Ga2SeS [P-6m2], +1% axial strain in the [1-100] direction by HSE06@PBE → calculated minimum vertical band gap 1.717 eV
rock-salt germanium(II) sulfide, at 15 GPa by PET-OMAD-S (machine-learned potential) (remark: without LO-TO splitting) → maximum zone-center phonon frequency (no LO-TO splitting) 153 cm⁻¹
BiVO3 [R3m] by HSE06 → max. atomic spin moment ms 1.524 Bohr magnetons
elpasolite dipotassium sodium aluminum hexafluoride by PBE+D3 → V/N 14 Å³ per atom; vs experiment: volume 13.36 Å³/atom (diffraction)
RuTiPb2O6 [I4/m], -1.6% axial strain in the [001] direction by SevenNet-0 (machine-learned potential) → strain energy per atom 1.652 meV/atom, uniaxial stress (+ tensile, − compressive) -2.689 GPa
CoFeNi2 [P4mm] by r2SCAN → magnetic moment per atom 1.5 μ_B/atom
GaAuK2I6 [P4/mmm], in the K2AuInI6 lattice by PBE → avg. NN distance rNN 3.146 Å, mean bond length between the Ga site and its 6 nearest neighbours 2.910 Å
MoHf2N3 [P-3m1] by revPBE → D(E) averaged from about 0.2 eV below to about 0.2 eV above EF 0.486 states/eV per atom
NbTaC2 [P-6] by PET-OMat-S (machine-learned potential) → E_form -0.2 eV atom⁻¹
Cs2HfCl3I3 [R3m] by SevenNet-l3i5+D3(BJ) (machine-learned potential) → K0 11 GPa
ZrO2 [P42/nmc], +1.6% uniaxial strain along [100] by PBEsol → lowest optical-branch frequency at the BZ center (negative for an imaginary mode) 70.54 cm⁻¹, ⟨ε∞⟩ 5.599, n_avg (long-wavelength limit, mean over directions) 2.366; vs experiment: ZrO2 (tetragonal, P42/nmc): refractive index 2.05 (film, visible region, approximate); unstrained ZrO2 (tetragonal, P42/nmc): electronic permittivity 4.9 (orientation average)
brucite-type H2CdO2, -1.5% axial strain in the [0001] direction by r²SCAN+D3(BJ)-ATM → static dielectric constant 8
MoWO6 [P21], under +3.38% shear between [100] and [010] by PBEsol → avg. NN distance rNN 1.786 Å, shortest O–neighbor distance in the first coordination shell 1.733 Å
NbTa2N3 [Imm2] by PET-MAD-S 1.6 (machine-learned potential) (remark: without LO-TO splitting) → maximum zone-center phonon frequency (no LO-TO splitting) 716 cm⁻¹
Cd2ZnTe3 [Cm] by PET-MAD-S 1.6 (machine-learned potential) → Hill shear modulus 15.65 GPa, Young's modulus (Voigt–Reuss–Hill average) 41.57 GPa, Poisson's ratio from the Hill-averaged bulk and shear moduli 0.328, polycrystalline longitudinal elastic wave velocity vl 3.286 km s⁻¹, aggregate shear-wave velocity VS 1.661 km s⁻¹, Debye temperature from elastic constants 173.1 K
Ni2Pd3Co [Amm2], +1% (001) biaxial strain by PBEsol → V/N 13 Å³ per atom
TiHfPb2O6 [R3m] by rSCAN → E_form -2.7 eV atom⁻¹
SnSSe, ultrathin sheet, biaxially strained in plane by +2% by PBEsol (remark: doubtful) → IP 6.5 eV
SnSi7C8 [R3m] by PBEsol → E_form -0.1 eV atom⁻¹
Al2GaB3N6 [P-6m2] by r²SCAN+D3(BJ) → lattice parameter along the a axis 2.877 Å, cell length c 20.88 Å, ρ_calc 2.663 g/cm^3, avg. NN distance rNN 1.661 Å
MgHgBa2O4 [P4/mmm] by optB88-vdW → electron band mass 0.70 m0
InB2N3 [C2/m] by LDA+SOC (remark: doubtful: it includes the strain energy of another functional's geometry) → E_form -0.6 eV atom⁻¹
SnSi2C3 [P63mc] by r2SCAN → lattice parameter along the a axis 3.242 Å, cell length c 16.04 Å, ρ_calc 4.798 g/cm^3, avg. NN distance rNN 1.916 Å
SiGe [Cm] by HSE06@PBE → calculated VBM–CBM gap 1.0 eV; vs experiment: Si0.5Ge0.5 (alloy, amorphous): optical gap 1.43 eV (film, hydrogenated a-Si,Ge:H, about 50 at.% Ge, magnetron sputtered, Tauc plot)